First-principles data

## rhombohedral As$_4$STe$_2$ (R$\bar{3}$m, #166)
vdW-DF3-opt2 results
volume per atom: 24.3 Å³ per atom

## Al7PAs4Sb2 (R3m)
PET-MAD-S 1.6 (machine-learned potential) results
volume per atom: 24.3 Å³ per atom

## monoclinic C$_{14}$H$_{24}$Pb$_2$ (C2/m, #12)
HSE06+D3 results
volume per atom: 11.1 Å³ per atom

## tetragonal Co$_2$MnNi$_9$ (I4/mmm, #139), I4/mmm site ordering, fraction of unlike pairs = 56%
PBEsol results
volume per atom: 10.6 Å³ per atom

## monoclinic Nb$_3$Ta$_8$ (C2/m, #12), at p = 4.5 GPa
CHGNet 0.3.0 (machine-learned potential) results
volume per atom: 17.9 Å³ per atom

## MgAl10O16 (R3m), +0.8% uniaxial strain along [1-100]
r²SCAN results
volume per atom: 9.3 Å³ per atom

## monoclinic As$_2$BaO$_6$ (C2/c, #15)
HSE06 results
volume per atom: 14.3 Å³ per atom

## In2Ge2S7 (Fd-3m), at 4 GPa
r²SCAN results
volume per atom: 19.6 Å³ per atom

## trigonal Hg$_6$S$_4$SeTe (P3m1, #156)
LDA results
volume per atom: 26.8 Å³ per atom

## trigonal S$_2$Se$_2$TiW (P$\bar{3}$m1, #164)
r2SCAN+D3(BJ)-ATM results
volume per atom: 20.1 Å³ per atom

## tetragonal CrMoTi$_2$ (P4/mmm, #123)
PBEsol results
volume per atom: 14.6 Å³ per atom

## trigonal Ge$_2$Sn$_2$TiV$_3$ (P3m1, #156)
PET-OMat-S (machine-learned potential) results
volume per atom: 18.1 Å³ per atom

## monoclinic Co$_2$NiSi$_3$Ti$_3$ (Cm, #8), ε$_{biax}$ = +1.5% in the (001) plane
r²SCAN results
volume per atom: 14.5 Å³ per atom

## cubic F$_4$Ge (I$\bar{4}$3m, #217)
CHGNet 0.3.0+D3(BJ) (machine-learned potential) results
volume per atom: 15.8 Å³ per atom
measured: volume = 16.50 Å³/atom (diffraction)

## orthorhombic CdHg$_2$Te$_3$ (Cmc2$_1$, #36)
Stillinger-Weber (force field) results
volume per atom: 33.8 Å³ per atom

## AlNF (C2/m)
optB86b-vdW results
volume per atom: 21.2 Å³ per atom

## gray As (R-3m), -1.2% biaxial strain in the (0001) plane
PET-OMat-S+D3(BJ) (machine-learned potential) results
volume per atom: 20.9 Å³ per atom
measured: unstrained As (R-3m): volume = 21.30 Å³/atom (4 K, diffraction)

## rhombohedral Cd$_4$HgSe$_2$Te$_3$ (R3m, #160)
MACE-MPA-0+D3(BJ) (machine-learned potential) results
volume per atom: 32.7 Å³ per atom

## orthorhombic C$_8$H$_{10}$ (Pbca, #61), ε$_{biax}$ = -4.5% in the (100) plane
LDA results
volume per atom: 8.0 Å³ per atom
measured: unstrained C8H10 (Pbca): volume = 9.77 Å³/atom (150 K, diffraction)

## monoclinic HfS$_3$Te$_3$Zr$_2$ (Cm, #8)
r2SCAN+D3(BJ) results
volume per atom: 26.9 Å³ per atom

## monoclinic C$_{34}$H$_{24}$S$_2$ (C2/c, #15)
SCAN+rVV10 results
volume per atom: 9.6 Å³ per atom
measured: volume = 10.10 Å³/atom (93 K, diffraction)

## Sr4Zn2N2AsP (Pm)
MACE-MPA-0+D3(BJ) (machine-learned potential) results
volume per atom: 21.2 Å³ per atom

## tetragonal HfSi$_4$TiZr$_4$ (P4/m, #83), ε$_{biax}$ = -2% in the (001) plane
r2SCAN+SOC results
volume per atom: 17.7 Å³ per atom

## orthorhombic Al$_2$Se$_3$ (Pna2$_1$, #33), at p = 6 GPa
PET-MAD-S 1.6 (machine-learned potential) results
volume per atom: 20.2 Å³ per atom
measured: Al2Se3 (Cc) at ambient pressure: volume = 24.63 Å³/atom (diffraction)

## orthorhombic AlAs$_8$In$_7$ (Amm2, #38)
PET-MAD-S 1.6 (machine-learned potential) results
volume per atom: 27.7 Å³ per atom

## monoclinic Co$_3$MnNi$_2$ (C2/m, #12)
MACE-MPA-0 (machine-learned potential) results
volume per atom: 11.2 Å³ per atom

## orthorhombic AlCoRuTa (Pmmm, #47)
AM05 results
volume per atom: 13.6 Å³ per atom

## CaLaSe2 (P4/mmm)
r2SCAN+SOC results
volume per atom: 27.5 Å³ per atom

## MnSe (P63/mmc)
PET-OMat-S (machine-learned potential) results
remark: not the ground state
volume per atom: 19.1 Å³ per atom
measured: MnSe (P63mc): volume = 24.70 Å³/atom (diffraction)

## Ru8Ge (I4/mmm)
SevenNet-l3i5 (machine-learned potential) results
volume per atom: 14.1 Å³ per atom

## tetragonal Cs$_3$F$_6$Ti (I4/mmm, #139)
r²SCAN results
volume per atom: 21.9 Å³ per atom

## hexagonal GaGeMn$_6$ (P$\bar{6}$m2, #187)
PBEsol results
volume per atom: 11.4 Å³ per atom